Formula; Symmetry; System; Method; Remark; Result; measured
geikielite (magnesium titanium trioxide); -; -; r²SCAN; -; atomic volume 10.2 Å3/atom; volume 10.25 Å³/atom (diffraction)
In₂AlAs₃ (indium aluminum arsenide); Imm2; (010) facet, 12.6 Å thick; PBEsol; -; "average nearest-neighbor distance 2.520 Å; z_max − z_min of the slab's atomic positions 10.85 Å; minimum atomic pair distance r_min 2.462 Å"; -
fluorite-type Al₂Cu; -; -; SevenNet-l3i5 (machine-learned potential); -; atomic volume 16.2 Å3/atom; Al2Cu (I4/mcm): volume 14.96 Å³/atom (diffraction)
As4 Cd1 In1 Se1 Tl3; R3m; -; MACE-MPA-0+D3(BJ) (machine-learned potential); -; atomic volume 29.6 Å3/atom; -
LiInW₂O₆ (lithium indium tungsten oxide); Fm3̄m; -; r²SCAN; -; calculated VBM–CBM gap 0.00 eV; -
I4 Sb1; Imma; -; LDA; doubtful; density of states N(E) averaged over approximately E_F ± 0.4 eV 0.668 states/eV per atom; -
SnSi2Ge3; Cm; -; PBEsol; -; "length of lattice vector a 7.023 Å; b-axis length 12.14 Å; unit-cell parameter c 4.048 Å"; -
NaCl-type lanthanum monoselenide; -; (110) facet, 10.6 Å thick; r²SCAN; -; "average nearest-neighbor distance 2.986 Å; z_max − z_min of the slab's atomic positions 8.754 Å; minimum atomic pair distance r_min 2.912 Å"; -
ScInN2; P4/mmm; -; PBEsol; doubtful; directionally averaged hole effective mass (harmonic mean) 0.509 m₀; -
Nb1 S1 Se1; R3m; atomically thin sheet, 4-layer-thick film; PBE+D3(BJ); doubtful; vacuum work function 5.85 eV; -
3R-molybdenum(IV) selenide; -; atomically thin sheet, 3-layer-thick film; HSE06@PBE; doubtful; EA 3.60 eV; -
YCo₂Ge₂ (yttrium cobalt germanide); I4/mmm; (100) facet, 5.9 Å thick; PBEsol; -; density of states N(E) averaged over approximately E_F ± 0.2 eV 0.889 states/eV per atom; -
MgCaO₂ (magnesium calcium oxide); R3̄m; (101̄0) facet, 4.6 Å thick; PBEsol; -; γ_surf 1.74 J m⁻²; -
β-trisilicon tetranitride; -; (0001) facet, 5.8 Å thick; PBE; -; EA 3.85 eV; Si3N4 (amorphous): electron affinity 2 eV
In₂GaAs₃ (indium gallium arsenide); P3m1; -; HSE06; -; calculated direct band gap 0.414 eV; -
SiSn; P1; B substituting for Si (site 4 of 4), 1 in 16; PET-MAD-S 1.6 (machine-learned potential); -; ΔE_sub 0.94 eV; -
WN (tungsten mononitride); P6₃mc; gallium dopant on a tungsten site, 1/18 substitution; PBEsol; -; "length of lattice vector a 2.907 Å; unit-cell parameter c 6.338 Å; doped-site bond distance d_avg, averaged over the 4 nearest neighbours 2.060 Å; atomic volume change ΔΩ/Ω_0 0.418 %"; -
VTaC₂ (vanadium tantalum carbide); P4/mmm; neutral carbon monovacancy (next to 4 Ta and 2 V), 32 atoms per supercell, pure elements as reference; PET-MAD-S 1.6 (machine-learned potential); -; energy of formation 0.70 eV; -
SnSi2CGe2; P3m1; (11-20) surface, 7.6 Å film; HSEsol; -; IP 5.01 eV; -
HfSiC2; P3m1; Al substituting for Si (site 2 of 2), 1 in 8; vdW-DF-cx; doubtful: it includes the strain energy of another functional's geometry; ΔE_sub 1.04 eV; -
BaGa₂As₂ (barium gallium arsenide); P2₁/c; (010) facet, 20.2 Å thick; PET-MAD-S 1.6+D3(BJ) (machine-learned potential); -; γ_surf 1.01 J m⁻²; -
O2 S1 Te1 Zr2; P2₁; (100) facet, 17.4 Å thick; HSE06@PBE; -; EA 3.66 eV; -
Pd₂As (palladium arsenide); P31m; neutral palladium monovacancy (11-fold site), periodic cell with 27 atoms; r²SCAN; -; density of states N(E) averaged over approximately E_F ± 0.4 eV 0.490 states/eV per atom; -
Ba2Sr3CdO6; Pmm2; -; PBEsol; -; atomic volume 17.4 Å3/atom; -